crystal & space group & system & theory & remark & result & experiment \\
\hline
alpha-TeVO$_{4}$ & - & +4.5% strain applied along the [100] axis & PBE & - & net spin moment 0.17 Bohr magnetons per atom & - \\
InSb & C2/m & - & PBEsol & - & mean atomic volume 26.3 Å³ per atom & InSb (F-43m): volume = 33.85 Å³/atom (diffraction) \\
MnCo$_{2}$Fe$_{3}$ & P4/mmm, no. 123 & -3% biaxial strain in (001), no Poisson relaxation & PBE & - & net spin moment 1.95 Bohr magnetons per atom & - \\
GeSiO4 & Cm & -3% biaxial strain in the (100) plane, other dimensions held & rigid-ion Morse (force field) & doubtful: it relaxed to a cell whose proportions differ from the given one's by over 8% & mean in-plane stress σ$_{∥}$ (positive = tensile) -2.671 GPa & - \\
MoV$_{4}$Ti & F$\bar{4}$3m, no. 216 & - & PET-OMAD-S (machine-learned potential) & - & Hill-averaged shear modulus G$_{H}$ 40.37 GPa; VRH Young's modulus 112.5 GPa; elastic stiffness coefficient c$_{11}$ 240.2 GPa; elastic stiffness coefficient c$_{12}$ 145.5 GPa; elastic stiffness coefficient c$_{44}$ 36.28 GPa & - \\
In$_{4}$Au & Ccce, no. 68 & - & SCAN & - & DOS within ~0.2 eV of E$_{F}$ 0.373 states/eV per atom & - \\
SnHfS3 & Pnma & -3% uniaxial strain along [010] & PBEsol & - & mean atomic volume 22.6 Å³ per atom & unstrained SnHfS3 (Pnma): volume = 23.42 Å³/atom (diffraction) \\
Au3In2 & P-3m1 & - & r2SCAN & - & DOS within ~0.2 eV of E$_{F}$ 0.274 states/eV per atom & - \\
W$_{3}$NbC$_{2}$N$_{2}$ & Pmm2, no. 25 & under biaxial strain of -1% in the (001) plane & r2SCAN & doubtful & E$_{strained}$ − E$_{unstrained}$ 6.034 meV atom⁻¹ & - \\
Mo2N & I41/amd & - & LDA & - & DOS within ~0.2 eV of E$_{F}$ 0.678 states/eV per atom & - \\
18H-carborundum & - & under biaxial strain of +1% in the (11$\bar{2}$0) plane & PET-MAD-S 1.6 (machine-learned potential) & - & E$_{strained}$ − E$_{unstrained}$ 3.225 meV atom⁻¹; mean in-plane stress σ$_{∥}$ (positive = tensile) 4.932 GPa & - \\
InGa3Te4 & P3m1 & - & PBE+D3 & - & calculated lowest direct bandgap 0.241 eV & - \\
half-Heusler BiNiMg & - & - & r2SCAN & - & DOS within ~0.2 eV of E$_{F}$ 0.475 states/eV per atom; mean carrier speed at the Fermi energy 6.923 10⁵ m/s & - \\
WO$_{3}$ (tungstic oxide) & P$\bar{4}$2$_{1}$m, no. 113 & under biaxial strain of -1.5% in the (001) plane & PBE & - & mean atomic volume 14.2 Å³ per atom & unstrained WO3 (P21/c): volume = 13.22 Å³/atom (diffraction) \\
HfMgSc$_{2}$O$_{6}$ & R$\bar{3}$, no. 148 & at 3 GPa & r2SCAN+rVV10 & doubtful & conduction-band effective mass 1.41 m0 & - \\
GaInAsSb & Pmm2, no. 25 & at 6 GPa & LDA & - & calculated band-gap energy 0.00 eV & - \\